Calculated properties

the (1 1 0) SC16 GaAs surface (4.9 Å film) was studied in r²SCAN (remark: doubtful: the cells may differ in a second way, such as a distortion that only some of them made, so their differences needn't come from the stated change), where its theoretical energy band gap equals 0.9 eV. When GaAs (phase not stated) is measured, the band gap is 1.5 eV (single crystal, (110) face, n-type, tunneling gap at clean surface region, scanning tunneling spectroscopy). Within r²SCAN, a neutral O vacancy (next to 1 Ir and 2 Ti) in Ir1 O4 Ti1 [Cmmm] (24-atom cell, from the pure elements) (remark: doubtful: it includes the strain energy of another functional's geometry) is found to have an energy of formation of 3.9 eV. Within SevenNet-l3i5 (machine-learned potential), In1 Sb1 is found to have a mean atomic volume of 37 Å³/atom. In experiments on it, the volume is 34.12 Å³/atom (diffraction). Within SevenNet-l3i5 (machine-learned potential), Pd1 Pt1 Te4 [C2/m] is found to have a modulus of rigidity (Hill average) of 17.75 GPa, an E_Hill of 47.15 GPa, a Γ-point frequency of the computational cell's topmost phonon branch of 160.8 cm⁻¹, a ν (Hill average) of 0.328, a longitudinal acoustic velocity (polycrystalline average) of 2.821 km s⁻¹ and a transverse acoustic velocity vT in polycrystalline form of 1.426 km s⁻¹. A N atom occupying a S lattice site (next to 3 Ta) in Mo1 S2 Se2 Ta1 [P3m1] (1 in 8) was studied in PBE+D3(BJ), where its substitutional energy equals 1.1 eV. Within GGA-PBEsol, the (11-20) Al1 Ga1 O3 surface [R3c] (4.9 Å film) is found to have an EA of 4.8 eV. The (0 0 1) facet of high-temperature clinoenstatite (MgSiO3) [C2/c] (7.4 Å film) was studied in r2SCAN+rVV10, where its theoretical energy band gap equals 3.8 eV. Measurements on bulk MgSiO3 (enstatite, Pbca) find a band gap of 8.8 eV (300 K, normal-incidence specular reflectance). A neutral N interstitial defect in B1 NbC (54-atom cell) was studied in r²SCAN, where its maximum displacement of a host atom from its unrelaxed position equals 0.272 angstrom.